Computed values

* strontium hexaboride (Pm-3m): rSCAN (remark: doubtful: the gap is so narrow that the bands may be crossed or inverted) calculated minimum direct energy gap 0.025 eV; vs lab value: band gap 1.15 eV (cubic hexaboride, single crystal, ARPES)
* Bi3SbSeTe5 (R3m): HSE06+D3 calculated minimum direct energy gap 0.767 eV
* CsLaSe2 (R-3m): PBEsol calculated minimum direct energy gap 2.331 eV
* Ag2ZnSiTe4 (I-4): B3LYP calculated minimum direct energy gap 1.791 eV
* LuTaN2O (P21/c), on the lattice of LaTaN2O: r2SCAN calculated minimum direct energy gap 2.292 eV
* titanite-type CaGe2O5 (C2/c): AK13 calculated minimum direct energy gap 3.847 eV
* Ag3P11 (Cm), at 1.5 GPa: HSE06 calculated minimum direct energy gap 1.892 eV
* AgO3Se (P21/m): LDA calculated minimum direct energy gap 0.566 eV